We ran r2SCAN+rVV10 on SnAs3 [R-3m] and found that its magnetic moment per atom is 0.00 μ_B/atom.
We ran r2SCAN+U on FeCuAg2O4 [C2/m] and found that its bulk modulus B0 is 116 GPa.
We ran r2SCAN on In2Mg3Se6 [Cc] and found that its bulk modulus B0 is 33 GPa.
When Co_i in Hg2MgS3 [Imm2] is calculated with r2SCAN+rVV10, against HSE06's band edges, the depth ΔE of the deepest defect level from the closer of Ec and Ev is 0.18 eV.
When the AlPd4Si(114) surface [Pnma] is calculated with r2SCAN, the electron work function is 4.81 eV.
When ZrRh2Cu [P4/mmm] is calculated with r2SCAN+rVV10, the formation energy per atom is -0.65 eV atom⁻¹.
When NiCeSb2 [P4/nmm] is calculated with r2SCAN+rVV10, the volume per atom is 23.2 Å³ per atom.
When Co6MnTi5 [Cmmm] is calculated with r2SCAN, the maximum atomic magnetic moment μ_max is 3.58 μB, the saturation magnetic polarisation Js is 0.64 T, the absolute value of the spin polarization at EF is 68 % and the lowest energy among non-FM spin configurations, referenced to FM is 30 meV per magnetic atom.
We ran r2SCAN+rVV10 on Zn3Rh2Ba [Cmcm] and found that its rigidity modulus is 25 GPa and its Young's modulus E is 70 GPa.
When Zn3Ni4Mn [P4/mmm] is calculated with r2SCAN, the rigidity modulus is 47 GPa and the Young's modulus E is 127 GPa.
When ordered CdTe0.8Se0.2 [P3m1] is calculated with G₀W₀@r2SCAN (with r2SCAN's spin-orbit coupling added), the calculated smallest direct gap from G0W0 with spin-orbit coupling is 1.10 eV and the smallest vertical gap minus band gap by single-shot GW including spin-orbit effects is 0.00 eV.
When Ag3SrAs2 [C2/m] is calculated with r2SCAN, the volume per atom is 21.5 Å³ per atom.
We ran r2SCAN on a neutral Se vacancy in AgHg2BSe4 [I-4] and found that its ΔM_tot per vacancy is 0.00 μB.
When the (0001) surface of Sn3Te2Se [P-3m1] is calculated with r2SCAN+rVV10, the surface energy γ is 0.37 J/m2.
We ran r2SCAN+U on K8Na4Sc2SbAsF24 [P4/mmm] (nonmagnetic calculation) and found that its formation energy per atom is -3.15 eV atom⁻¹.
In experiments on AuAgTe4 (P2/c), the volume is 27.76 Å³/atom (diffraction). When sylvanite (AuAgTe4) is calculated with r2SCAN+rVV10, the volume per atom is 28.4 Å³ per atom.
When the (102) surface of CdIn2GeAs4 [I-42m] is calculated with r2SCAN, the VBM depth below vacuum is 5.08 eV.
When the inverse perovskite AlSc3C(110) surface is calculated with r2SCAN+rVV10, the electron work function is 2.54 eV.
We ran DD-r2SCANH with spin-orbit coupling on Zn3BeTe4 [P-43m] and found that its DD-r2SCANH minimum direct gap minus fundamental gap is 0.03 eV.
We ran r2SCAN on TiPb4O10 [P-1] and found that its magnetic moment per atom is 0.00 μ_B/atom.
We ran r2SCAN on the In4Pd17Se4(001) surface [I4/m] (slab: large) and found that its ΔE_ads(CO) at the r²SCAN level is -1.54 eV.
We ran r2SCAN+rVV10 on YbAgS2 [I41/amd] and found that its electronic density of states at the Fermi level N(EF) is 0.95 per eV per atom.
We ran r2SCAN+rVV10 on TlAuLi6 [R-3m] and found that its bulk modulus B0 is 31 GPa.
We ran r2SCAN+rVV10 on TiZr3O [Pm-3m] and found that its bulk modulus B0 is 141 GPa.
We ran HSE06 on Cu2CdSiSe3S [Cm] and found that its calculated lowest direct bandgap is 1.68 eV.
When the CrB-type NbB(010) surface is calculated with BEEF-vdW, on RPBE's structures, the E_ads(H) from BEEF-vdW is -0.82 eV, the adsorption energy ΔE_ads of CO calculated with the BEEF-vdW functional is -3.15 eV and the BEEF-vdW adsorption energy of H relative to that of CO is 2.33 eV.
When W5Nb4 [I4/mmm] is calculated with r2SCAN, the rigidity modulus is 92 GPa and the Young's modulus E is 247 GPa.
We ran r2SCAN on Al2Sr3O6 [R-3] and found that its density is 4.06 g/cc, its energy relative to competing phases is 29 meV/atom and its cohesive energy of the solid is 5.87 eV atom⁻¹.
When double perovskite AlAgCs2Br6 [Fm-3m] is calculated with HSEsol, the formation energy per atom is -1.40 eV atom⁻¹.
When YCa2SbO6 [R-3] is calculated with r2SCAN+U, at the ground state's structure, the estimated energy of the trivalent cerium 5d state below the bottom of the conduction band is 0.10 eV.
When ZrTi2N4 [Fd-3m] is calculated with r2SCAN, the magnetic moment per atom is 0.00 μ_B/atom.
When neutral V_O in Ir6Ca4O19 [I23] is calculated with r2SCAN, the ΔM_tot per vacancy is 0.59 μB.